Computed values

formula & symmetry & system & method & remark & result & experiment \\
\hline
ordered Hf0.5Zr0.5SSe & P21/m, no. 11 & freestanding sheet, number of layers: 4 & DFT-LDA & doubtful: the k-points may have missed a band edge, or a crossing of bands & calculated Eg 0.55 eV & - \\
ordered In0.2Ga0.8N & Cm, no. 8 & Si_Ga (site 3 of 4), site fraction 1/12 & r2SCAN meta-GGA & - & substitution energy E_sub -0.21 eV & - \\
CDW phase of 1T-TiSe2 & - & - & HSE06+D3(BJ) & doubtful: the result may owe much to the strain of another method's geometry & calculated Eg 0.00 eV & TiSe2 (P-3c1): band gap 0.15 eV (film, 1 layer, 10 K, ARPES) \\
Al5IrHf & P4/mmm, no. 123 & Nb_Hf, site fraction 1/4 & DFT-LDA & doubtful: it includes the strain energy of another functional's geometry & substitution energy E_sub 0.71 eV & - \\
AgSbTe2 & P-3m1 & neutral Ag-on-Sb antisite (site 1 of 2), 36-atom cell & r2SCAN meta-GGA & - & average displacement of first-nearest-neighbor atoms away from the defect site -0.070 Å; largest atomic shift in the host crystal 0.124 Å & - \\
Zr2HfSe3Te3 & - & Sb_Te (site 3 of 3) in a sheet, site fraction 1/9 & PET-OMAD-S (machine-learned potential) & - & substitution energy E_sub 1.46 eV & - \\
VNbO5 & C2/m, no. 12 & Mo_Nb, site fraction 1/6 & rVV10 & - & total spin moment ms of the cell 1 μ_B; largest on-site spin moment 0.316 μ_B & - \\
Sc2IrCo & P4/mmm & - & r2SCAN+rVV10 & - & electronic density of states near the Fermi level (within about 0.4 eV) 0.378 states/eV per atom; spin polarisation near the Fermi level 3.76 %; largest on-site spin moment 1.209 μ_B & - \\
Al3Ti & C2/m, no. 12 & Nb_Ti, site fraction 1/9 & r2SCAN+SOC & - & substitution energy E_sub 0.14 eV & - \\
RuV2Ti(110) slab & F-43m, no. 216 & film thickness 6.4 Å & r2SCAN meta-GGA & - & mean distance to the closest neighbouring atom 2.541 Å; film thickness (nucleus to nucleus) 4.369 Å; minimum nearest-neighbour distance 2.488 Å & - \\
AlOCl & - & neutral Cl vacancy in a sheet, 24-atom cell & HISS & doubtful & electron affinity χ 3.95 eV & - \\
Hf2N(010) slab & Pnnm, no. 58 & film thickness 10.9 Å & HSE06 hybrid DFT & - & vacuum work function 3.63 eV & - \\
Si-I(311) slab & - & d_slab = 13.1 Å, hydrogen termination & N12 & - & electron affinity χ 3.49 eV & - \\
NbVO4(100) slab & P-421m, no. 113 & film thickness 9.4 Å & DFT (PBEsol) & - & electronic density of states near the Fermi level (within about 0.2 eV) 0.417 states/eV per atom; spin polarisation near the Fermi level 94.44 %; largest on-site spin moment 1.805 μ_B & - \\
HgCu2GeS2Se2(110) slab & Fmm2, no. 42 & film thickness 14.0 Å & HSE12 & - & ionisation energy 5.35 eV & - \\
NbHfCN(11-20) slab & P3m1, no. 156 & film thickness 6.2 Å & r2SCAN meta-GGA & - & mean distance to the closest neighbouring atom 2.098 Å; film thickness (nucleus to nucleus) 4.723 Å; minimum nearest-neighbour distance 1.970 Å & - \\
HNiOCl(11-20) slab & P63mc, no. 186 & film thickness 5.0 Å & HSE06 hybrid DFT & - & magnetic moment per atom 0.50 μB/atom & - \\
PdIrBaO6(11-20) slab & P312, no. 149 & film thickness 5.2 Å & HSE06 hybrid DFT & - & magnetic moment per atom 0.11 μB/atom & - \\
HfTiS2Se2 & P2/m & neutral Se vacancy, 24-atom cell & rev-vdW-DF2 & - & electronic density of states near the Fermi level (within about 0.4 eV) 0.479 states/eV per atom & - \\
V4PS8 & F-43m, no. 216 & neutral vanadium-on-sulfur antisite defect (4-fold site), 26-atom cell, chemical potentials of the pure elements & DFT-LDA & doubtful: it includes the strain energy of another functional's geometry & formation energy E_f 2.25 eV & - \\
KLiS & P4/nmm & (100) surface, 12.8 Å film & r2SCAN+rVV10 & - & electron affinity χ 1.31 eV & - \\
Y6In3O2 & I4/mmm & - & MACE-MPA-0 (machine-learned potential) & - & lowest zone-center optical phonon frequency (negative if imaginary) 44.82 cm⁻¹ & - \\
Hf2TiNi4Ge4 & Immm & neutral Ge-on-Ni antisite, 33-atom cell, from the pure elements & DFT (PBEsol) & - & formation energy E_f 2.27 eV & - \\
Ga5PtU & P4/mmm, no. 123 & Al_Ga (12-fold site), 5% Al doping & DFT (PBEsol) & not the ground state & unit cell dimension a 4.296 Å; cell parameter along the c axis 6.723 Å; doped-site bond distance d_avg, averaged over the 12 nearest neighbours 2.942 Å; atomic volume change ΔΩ/Ω0 0.021 % & - \\